Calculated properties

DFT-PBE gives H-lanthanum borate (space group P2₁/m, No. 11) a volume of 13.1 Å³ per atom. In the lab, it shows a volume of 12.86 Å³/atom (diffraction). r2SCAN+U gives UO2Cl2 (space group C2/m) a volume of 35.5 Å³ per atom. Experimentally, UO2Cl2 (Pnma) has a volume of 20.99 Å³/atom (diffraction).